First-principles data

tetragonal silver chloride (space group P4_2/mnm), (100)-oriented surface, 7.1 Å thin film by HSE06 -> computed Eg^dir 2.992 eV; vs experiment: bulk AgCl (Fm-3m): smallest direct gap 5.15 eV
Ba2ThS6 (space group P42/nmc), (100) surface, 10.9 Å film by PBEsol -> computed Eg^dir 1.192 eV; vs experiment: bulk Ba2ThS6 (P42/nmc): band gap 2.46 eV (optical measurement)
trigonal RbKAg2Te2 (space group P-3m1) by HSE06 -> computed Eg^dir 1.289 eV, directionally averaged hole effective mass (harmonic mean) 0.214 m0
tetragonal CaCu2GeS4 (space group I-42m), (100)-oriented surface, 14.5 Å thin film by HSE06 -> computed Eg^dir 2.375 eV
NaCdSbS3 (space group C2/c), (110) surface, 8.5 Å film by HISS -> computed Eg^dir 1.394 eV
monoclinic Al2S2Se (space group C2/m) by HSE06+D3 -> computed Eg^dir 3.186 eV, directionally averaged hole effective mass (harmonic mean) 0.620 m0
hexagonal cesium magnesium bromide (space group P6_3/mmc), (10-10)-oriented surface, 6.5 Å thin film by GW (G₀W₀@r2SCAN) (remark: doubtful) -> computed Eg^dir 7.372 eV
orthorhombic ScAsTe (space group Pnma), (010)-oriented surface, 7.8 Å thin film by LDA -> computed Eg^dir 0.295 eV
tetragonal Al2SiSe (space group I-42d), (110)-oriented surface, 10.1 Å thin film by HSE06 -> computed Eg^dir 1.183 eV
Cd4HgSe5 (space group R3m), (11-20) surface, 8.6 Å film by HSEsol -> computed Eg^dir 1.905 eV
monoclinic Ba2SbSnP (space group P2_1/m), (100)-oriented surface, 14.7 Å thin film by N12-SX -> computed Eg^dir 0.773 eV
tetragonal BaCaTe4 (space group P4/nbm), (100)-oriented surface, 3.4 Å thin film by HSE06 -> computed Eg^dir 1.589 eV
tetragonal barium chromate (space group I4_1/amd), (110)-oriented surface, 8.3 Å thin film by PBEsol -> computed Eg^dir 2.458 eV; vs experiment: bulk BaCrO4 (Pnma): band gap 2.6 eV
orthorhombic ZrTi2SiO8 (space group Cmmm), (100)-oriented surface, 9.5 Å thin film by HISS -> computed Eg^dir 3.792 eV
Li2InSbSe4 (space group I-4m2), (100) surface, 11.1 Å film by LDA (remark: doubtful: the gap is so narrow that the bands may be crossed or inverted) -> computed Eg^dir 0.529 eV
tetragonal Ba2HfSe4 (space group I4/mmm) by HSE06 -> computed Eg^dir 1.381 eV
orthorhombic BaCaSn (space group Pnma), (010)-oriented surface, 10.5 Å thin film by HISS -> computed Eg^dir 0.779 eV
Zn3SeTe2 (space group Cc) by r2SCAN+D4 -> computed Eg^dir 1.748 eV
monoclinic Zn2WO4 (space group C2/c), (001)-oriented surface, 10.8 Å thin film by HISS (remark: doubtful: the cells may differ in a second way, such as a distortion that only some of them made, so their differences needn't come from the stated change) -> computed Eg^dir 2.678 eV
TlAt (space group Fm-3m), (001) surface, 3.5 Å film by HISS -> computed Eg^dir 3.021 eV
rhombohedral MgCdTe2 (space group R3m) by HSE12 -> computed Eg^dir 2.357 eV
Sn2O3 (space group C2/m), sheet, 2 layers by HISS -> computed Eg^dir 3.106 eV
Li2PbGeS3Se (space group Cm) by HSE06 -> computed Eg^dir 3.067 eV
cubic IrAsTe (space group P2_13) by HSE06 -> computed Eg^dir 2.041 eV